Calculated properties

formula	space group	system	theory	remark	highest Γ-point phonon frequency [cm^-1]	measured
Sr2CdSb2	Cmc21	-1% uniaxial strain along [001]	PET-MAD-S 1.6 (machine-learned potential)	without LO-TO splitting	162	-
In₃BN₂P₂	P4̄m2	-1.5% equibiaxial strain in (001)	HSE06	without LO-TO splitting	675	-
Ba₂SrS₃ (barium strontium sulfide)	Immm	-	PET-MAD-S 1.6 (machine-learned potential)	without LO-TO splitting	213	-
intermetallic HgZrPd	P4/nmm	-	PBEsol	without LO-TO splitting	223	-
InGaBP3	Imm2	-	r2SCAN	without LO-TO splitting	634	-
ZrTe₂ (zirconium ditelluride)	R3̄m	under 3 GPa	HSE06+D3(BJ)	without LO-TO splitting	249	-
intermetallic Zr₅Zn	P6̄2m	-	HSE06	without LO-TO splitting	206	-
K₃SbSe₃	R3m	-	PBEsol	without LO-TO splitting	214	-
intermetallic WRh	Pmma	-	r2SCAN	without LO-TO splitting	220	-
BaRu₂C₂ (barium ruthenium carbide)	I4/mmm	-	PBEsol	without LO-TO splitting	536	-
layered perovskite strontium orthotitanate	-	[100]–[001] shear strain: +4.5%	r2SCAN	without LO-TO splitting	565	unstrained Sr2TiO4 (I4/mmm): highest zone-centre phonon = 578 cm⁻¹ (powder, Raman)
NaAg₄Cl₅ (sodium silver chloride)	I4/mmm	+0.75% uniaxial deformation along [001]	PET-MAD-S 1.6+D3(BJ) (machine-learned potential)	without LO-TO splitting	204	-
Ga₂CaSe₂Te₂	Cccm	-	r2SCAN	without LO-TO splitting	268	-
intermetallic LaYCo	Immm	-	r2SCAN	without LO-TO splitting	179	-
In4BP5	I-4m2	-	r2SCAN	without LO-TO splitting	586	-
MgRuIrGe (magnesium ruthenium iridium germanide)	F4̄3m	-	PET-OMat-S (machine-learned potential)	without LO-TO splitting	337	-
Ca₂AlNbO₆ (calcium aluminum niobium oxide)	I4/m	-	Hartree-Fock	without LO-TO splitting	939	-
α-cristobalite GeO2	P41212	-1% biaxial strain in the (100) plane	PBEsol	without LO-TO splitting	909	unstrained GeO2 (rutile, P42/mnm): highest zone-centre phonon = 870 cm⁻¹ (single crystal, B2g, Raman)
BaKSF	P4/nmm	-	LDA	without LO-TO splitting	311	-
gamma titanium aluminide	-	-2% uniaxial deformation along [001]	r2SCAN	without LO-TO splitting	325	-
RbIBr₂ (rubidium dibromoiodide)	P6₃/mmc	-	LDA	without LO-TO splitting	216	-
HfTa₂C₃ (hafnium tantalum carbide)	P3̄m1	-	MACE-MPA-0 (machine-learned potential)	without LO-TO splitting	574	-
SnHgCuAuS₄	I4̄	-	WC	without LO-TO splitting	324	-
Y₂AsN	P4/mmm	under 5 GPa	WC	without LO-TO splitting	314	-
AgCuAl₂O₄ (silver copper aluminum oxide)	P6̄m2	-0.5% equibiaxial strain in (0001)	r2SCAN	without LO-TO splitting	841	-
CdZnSr₂O₂Se₂	Cm	same cell size and shape as Sr₂ZnCdO₂Te₂	PBEsol	without LO-TO splitting	456	-
B2 RuTi	Pm3̄m	-	PET-OMAD-S (machine-learned potential)	without LO-TO splitting	216	-
NaCu₃O₂ (sodium copper oxide)	P2	-	PBEsol	without LO-TO splitting	676	-
Cu₄SiGeS₆	Cm	-	PBEsol	without LO-TO splitting	522	-
3R-molybdenum diselenide	-	+1.5% strain along [11̄00], no Poisson relaxation	HSE06+D3	without LO-TO splitting	368	MoSe2 (monolayer, P63/mmc): highest zone-centre phonon = 355.1 cm⁻¹ (monolayer, 4 K, near-resonant Raman)
intermetallic Mn₃Pb	Pm3̄m	-	SevenNet-0 (machine-learned potential)	not the ground state; without LO-TO splitting	192	-
Sc₂MgSeS₂Te	P1	-	r2SCAN	without LO-TO splitting	339	-